Computed values

| compound | symmetry | experiment | method | pressure coefficient dω/dp of the highest optical phonon [cm-1/GPa] | Grüneisen parameter γi of the highest-wavenumber mode | minimum Grüneisen coefficient of vibrational modes with wavenumbers of at least 50 cm-1 | bulk modulus [GPa] |
|---|---|---|---|---|---|---|---|
| Al2ZnTe4 | I-4 | - | r2SCAN+rVV10 | 7.7 | 0.88 | -0.1 | 37 |
| KCo2Se2 | I4/mmm | - | r²SCAN | 4.6 | 0.78 | 0.71 | 40 |
| Cr2Y2C3 | C2/m | - | r²SCAN | 8.2 | 1.94 | 0.58 | 154 |
| ordered Cd0.75Zn0.25Se | P-43m | - | r2SCAN+rVV10 | 7.6 | 2.22 | -2.5 | 57 |
| BaSiO3 | C2/c | - | r²SCAN | 7.3 | 0.44 | -0.05 | 67 |
| RhMg2Ca | Pnma | - | r²SCAN | 7.9 | 1.49 | 0.2 | 56 |
| GeSiS3 | P21/c | - | r2SCAN+rVV10 | 0.4 | 0.01 | -0.55 | 18 |
| eta-Fe3Nb3N | - | - | r²SCAN | 3.8 | 1.44 | 0.8 | 216 |
| spinel Al2ZnS4 | - | - | r²SCAN | 7.0 | 1.51 | 0.0 | 95 |
| ordered CuBSe0.5S1.5 | C2 | - | r²SCAN | 6.7 | 1.20 | 0.1 | 116 |
| Ti2ZrN4 | Cmcm | - | r²SCAN | 3.6 | 1.31 | 0.6 | 262 |
| ordered Hg0.5Cd0.5Te | R3m | - | r2SCAN+rVV10 | 6.4 | 1.90 | 1.0 | 43 |
| CuY3GeS7 | P63 | - | r²SCAN | 9.7 | 1.42 | -0.35 | 63 |
| RhBiSe | P213 | - | r²SCAN | 3.8 | 1.92 | 0.7 | 112 |
| alpha-B | - | B (β, R-3m): bulk modulus = 185 GPa (fit to 10 GPa, neutron diffraction) | r²SCAN | 5.7 | 1.03 | 0.04 | 214 |
| SnBeSb2 | I-42d | - | r2SCAN+rVV10 | 15.7 | 1.71 | -1.4 | 54 |
| Co2ZrSi2 | I4/mmm | - | r²SCAN | 4.7 | 1.84 | 1.17 | 199 |
| triclinic CaSi2O5 | - | CaSi2O5 (titanite structure, A2/a, C2/c): bulk modulus = 178.2 GPa (isothermal, high-pressure phase, K' fixed at 4, high-pressure X-ray diffraction) | r²SCAN | 5.1 | 0.56 | -0.08 | 118 |
| LiN3 | C2/m | bulk modulus = 19.1 GPa (equation of state) | r²SCAN | 8.3 | 0.13 | -0.07 | 35 |
| TiP-type HfAs | P63/mmc | - | r²SCAN | 2.9 | 1.55 | 1.39 | 134 |
| RhMnAs | P-62m | bulk modulus = 117.2 GPa (high-pressure X-ray diffraction) | r²SCAN | 4.1 | 2.31 | 1.5 | 146 |
| MoSi2-type PdTi2 | - | - | r²SCAN | 3.1 | 1.46 | 1.39 | 151 |
| beta-HgS | F-43m | HgS (cinnabar, P3121): bulk modulus = 19.4 GPa (powder, compressibility data) | r2SCAN+rVV10 | 7.2 | 2.70 | 2.7 | 62 |
| β-Pd3Mg | - | - | r²SCAN | 3.9 | 2.22 | 2.1 | 143 |
| ZnSb2F12 | P-1 | - | r2SCAN+rVV10 | 2.2 | 0.09 | 0.0 | 28 |
| Zr2SnC MAX phase | P63/mmc | - | r²SCAN | 4.7 | 1.16 | 0.88 | 136 |
| TiZr2O6 | P42/mnm | - | r²SCAN | 5.5 | 1.50 | -7.5 | 216 |
| MnSb2F12 | P-1 | - | r2SCAN+U+rVV10 | 2.7 | 0.10 | -0.1 | 25 |
| YSc5N6 | C2/m | - | r²SCAN | 3.6 | 1.12 | 0.97 | 202 |
| MoO5P | Cc | - | r2SCAN+U | 3.7 | 0.17 | -0.74 | 51 |
| ZnS | P3m1 | ZnS (sphalerite, F-43m): bulk modulus = 76.5 GPa (isothermal) | r²SCAN | 5.0 | 1.14 | -1.1 | 78 |
| wurtzite-derived Mg2PN3 | - | - | r²SCAN | 5.1 | 0.81 | 0.35 | 159 |